Computed values

DFT (r2SCAN) run on Ta3VCr7Al (space group P3m1) finished: E_form = 0.1 eV atom⁻¹
r²SCAN+rVV10 run on Mo2Te3Se (space group P-6m2, no. 187) finished: E_form = -0.4 eV atom⁻¹
DFT (r2SCAN) run on (11-3) Ni3ZrSi2 surface (space group C2/m, no. 12) finished: H adsorption energy (r2SCAN) = -0.86 eV, S adsorption energy (r2SCAN) = -2.441 eV, difference in adsorption energies (H minus S) at the r²SCAN level = 1.58 eV
DFT (r2SCAN) run on (201) FeTh2B10 surface (space group Pbam, no. 55) finished: O adsorption energy (r2SCAN) = -1.747 eV
DFT (r2SCAN) run on Bi4Ga4CdS (space group R3m, no. 160) finished: atomic volume = 31 Å³ per atom
DFT (r2SCAN) run on MnNbSi (space group P-62m, no. 189) finished: atomic volume = 14 Å³ per atom [experiment: volume = 14.07 Å³/atom (diffraction)]
DFT (r2SCAN) run on Co3Sn4 (space group C2/m) finished: maximum on-site magnetic moment = 1.56 μ_B, magnetization = 0.00 T, absolute spin polarisation at the Fermi level = 0.00 %, energetic preference for ferromagnetism over the lowest-lying alternative ordering = -16 meV per magnetic atom
r²SCAN+rVV10 run on CuBaSb (space group P63/mmc, no. 194) finished: incompressibility = 51 GPa
DFT (r2SCAN) run on (11-2) NbNdCa2O6 surface (space group P21/c, no. 14) finished: E_surf = 1.1 J/m^2
DFT (r2SCAN) run on Pt5Co3 (space group Cmmm, no. 65) finished: net spin moment = 1.0 Bohr magnetons per atom
r²SCAN+D4 run on RhI3 (space group C2/m, no. 12) finished: E_form = -0.3 eV atom⁻¹ [experiment: formation enthalpy = -40 kcal/mol (298 K)]
DFT (r2SCAN) run on Nb25S48 (space group Cm, no. 8) finished: calculated energy gap = 0.0 eV